Computed values

With DFT (PBEsol), we obtain for Fe7W [Im-3m] (+1.5% shear strain between [110] and [001]) a computed band gap of 0.0 eV.

Measurements on unstrained MoTe2 (2H, P63/mmc) find a band gap of 1.0 eV. With r2SCAN+rVV10, we obtain for α-molybdenum(IV) telluride (uniaxial strain ∥ [11$\bar{2}$0]: +1.5%, transverse dimensions constant) a computed band gap of 0.8 eV.

When unstrained MgO (cubic, Fm-3m) is measured, the band gap is 7.5 eV. Calculations on MgO (magnesium monoxide) [P6$_{3}$mc] (at the lattice parameters of ZnO) with HSE06 hybrid DFT yield a computed band gap of 5.1 eV.

With SCAN, we obtain for HfSnO4 [P-4m2] a computed band gap of 2.6 eV.

Calculations on MgCdZnSe$_{3}$ (magnesium cadmium zinc selenide) [P3m1] with GW (G0W0 from PBE) yield a computed band gap of 2.0 eV.

With GW (G0W0 from PBE), we obtain for BiSbS$_{3}$ [R3m] a computed band gap of 0.9 eV.

Calculations on InBSbAs [P3m1] with DFT (PBE) yield a computed band gap of 0.0 eV.

With rev-vdW-DF2, we obtain for GaBN2 [P-62m] (at 1 GPa) a computed band gap of 2.2 eV.

With HSE06 hybrid DFT, we obtain for In$_{2}$Ga$_{2}$Se$_{3}$Te [P3m1] a computed band gap of 0.6 eV.

With DFT-LDA, we obtain for ordered GaSe$_{0.5}$S$_{0.5}$ [P$\bar{3}$m1] (P$\bar{3}$m1 chemical order, 17% hetero-pairs) a computed band gap of 0.8 eV.

Calculations on Cs$_{2}$ZrBrI$_{5}$ [I4mm] with HSEsol yield a computed band gap of 2.4 eV.

In experiments on unstrained Mg0.25Zn0.75Te (alloy, F-43m), the band gap is 2.4 eV (UV-vis-NIR transmittance). With PBE+D3(BJ), we obtain for ordered Mg$_{0.25}$Zn$_{0.75}$Te [Amm2] (-0.75% (001) biaxial strain) a computed band gap of 1.3 eV.

When unstrained SbSI (phase not stated) is measured, the optical gap is 1.92 eV (optical absorption). With rev-vdW-DF2, we obtain for SbSI (antimony sulphoiodide) [P2$_{1}$/m] (uniaxial strain ∥ [100]: -1.5%, transverse dimensions constant) a computed band gap of 1.2 eV.

With WC, we obtain for CsPbBr$_{3}$ (caesium lead bromide) [I4/mcm] a computed band gap of 1.6 eV.

With PBE0@PBE, we obtain for BiAsSe$_{2}$Te [R3m] (at the lattice parameters of BiSbSe$_{2}$Te) a computed band gap of 1.2 eV.

With DFT (PBEsol), we obtain for CoNi$_{5}$O$_{6}$ (cobalt nickel oxide) [P$\bar{3}$m1] (+1.2% (0001) biaxial strain) a computed band gap of 0.0 eV.